Computed values

[HSE] tetragonal SiSe2 (space group I-4): formation energy = -0.52 eV/atom; vs observed: SiSe2 (Ibam): formation enthalpy -180 kJ/mol (298 K, thermochemical tables)